Simulation summary

Q: What does DFT (PBE) give for AuCd-type PtMo (+2.25% biaxial strain parallel to (010))?
A: The volume is 15.9 Å³/atom.

Task: estimate the DFT (PBEsol) result for rocksalt CaTe.
Answer: volume 31.3 Å³/atom
Measurements on it find a volume of 31.93 Å³/atom (diffraction).

Task: estimate the DFT (PBEsol) result for zincblende BeTe (+2.25% biaxial strain parallel to (001)).
Answer: density 5.004 g/cm³, mean distance to the nearest neighbour 2.452 Å, shortest distance from Te to its first shell of neighbours 2.452 Å, longest distance from Te to its first shell of neighbours 2.452 Å and strain normal to the (001) plane -1.867 %
In the lab, unstrained BeTe (zincblende, F-43m) shows a density of 5.09 g/cm³ (calculated density).

Task: estimate the DFT (PBEsol) result for Al₃As₂Sb in I4̄m2, tetragonal.
Answer: transverse speed of sound in a polycrystal 2.989 km/s and elastic Debye temperature 338.9 K